Calculated properties

Within DFT-PBEsol, SiGe (Pmma) (under -1.2% of biaxial strain in the (100) plane ({110} on the underlying cubic axes)) is found to have an a of 3.950 Å, a lattice parameter b of 3.888 Å and a unit-cell parameter c of 5.485 Å. An isolated sheet of PtSn2S4Se2 (C2/m) (1L nanosheet) was studied in optB88-vdW, where its ionization potential equals 6.49 eV. Within DFT-PBEsol, SnGeSi14 (Cm) is found to have an atomic volume of 21.0 A^3/atom. Within DFT (LDA), a (001)-oriented SnTe2 surface (Pa-3) (7.5 Å thick film) (remark: doubtful: it includes the strain energy of another functional's geometry) is found to have an E_surf of 0.19 J/m2. GaInAl2As2Sb2 (Pmm2) was studied in PET-MAD-S 1.6 (machine-learned potential), where its bulk modulus B equals 55 GPa. Within DFT (LDA), NbKO3 (Pm) (with +2.25% equibiaxial strain applied parallel to (001)) (remark: doubtful) is found to have an a of 3.889 Å. Measurements on NbKO3 (Pm) find a = 4.05, b = 3.992, c = 4.021 Å (nanostructure, on the paper's own axes). Within DFT-PBEsol, ordered Si0.5Ge0.25Sn0.25 (P3m1) is found to have an E_form of 0.11 eV per atom. a (001)-oriented NaCl-type LiBr surface (16.5 Å thick film) was studied in HSE06@PBE, where its electron affinity (EA) equals 1.40 eV.